compound  space group  case  theory  remark  volume per atom [A^3/atom]  expt.
theta-TaN  P-6m2  +1.5% biaxial strain in the (10-10) plane  HSE  -  11  unstrained TaN (P-6m2): volume 10.78 Å³/atom (diffraction)
VIr  P21/m  -  PET-OMAD-S (machine-learned potential)  doubtful  13  VIr (P4/mmm): volume 13.79 Å³/atom (diffraction)
hexagonal SrMgAl4  P6/mmm  +2% uniaxial strain along [11-20]  rVV10  doubtful: the k-mesh, or the interpolation on it, may be too coarse  23  -
triclinic Rb2InBiBrCl5  P1  -  PET-MAD-S 1.6 (machine-learned potential)  -  36  -
cubic W3Mo  Fm-3m  -  r²SCAN  -  16  -
4H-ZnS  P63mc  +1.2% biaxial strain in the (0001) plane  LDA  -  19  unstrained ZnS (4-layer polytype, P63mc): volume 19.81 Å³/atom (diffraction)
orthorhombic VSi2  Fddd  -  mBEEF  -  12  VSi2 (P6422): volume 12.82 Å³/atom (diffraction)
monoclinic LaHTeSe  Pm  -  MS1  -  28  -
triclinic Y2Cl2IBr3  P1  -  PET-OMat-S+D3(BJ) (machine-learned potential)  -  35  -
Sc6Al2CO  Fm-3m  -  SCAN  -  17  -
rhombohedral GdNiO3  R-3c  -  PET-OMat-S (machine-learned potential)  -  11  -
Sn5Si2C  P3m1  -  r²SCAN  -  26  -
monoclinic Sn4AsI2Br3  C2/m  -  PET-OMat-S (machine-learned potential)  -  36  -
monoclinic In3P2Sb  Cm  -  r²SCAN  -  29  -
trigonal InGa5As3Sb3  P3m1  +1.6% biaxial strain in the (0001) plane  r²SCAN50  -  27  -
tetragonal ScRh2Ag  P4/mmm  -  r²SCAN+rVV10  -  15  -
beta-BeO  -  +1% uniaxial strain along [110]  PET-MAD-S 1.6 (machine-learned potential)  -  7  unstrained BeO (P42/mnm): volume 6.97 Å³/atom (diffraction)
cubic LaSc3S4  Pm-3m  -1.5% biaxial strain in the (001) plane  MACE-MPA-0 (machine-learned potential)  -  20  -
K3ScCl6  R-3  -  r²SCAN  -  30  -
YZr3  P4/mmm  -  PET-OMat-S (machine-learned potential)  -  25  -
Zr2TaRu6Zn3  Cmmm  -  HSE  -  15  -
MgZnO2  C2/m  at 2.5 GPa  rigid-ion Morse (force field)  -  9  -
cubic ScCu4In  F-43m  -  GGA-PBEsol  -  14  -
tetragonal YAg2Zn2  I4/mmm  +1.2% biaxial strain in the (110) plane  PET-OMat-S (machine-learned potential)  -  20  -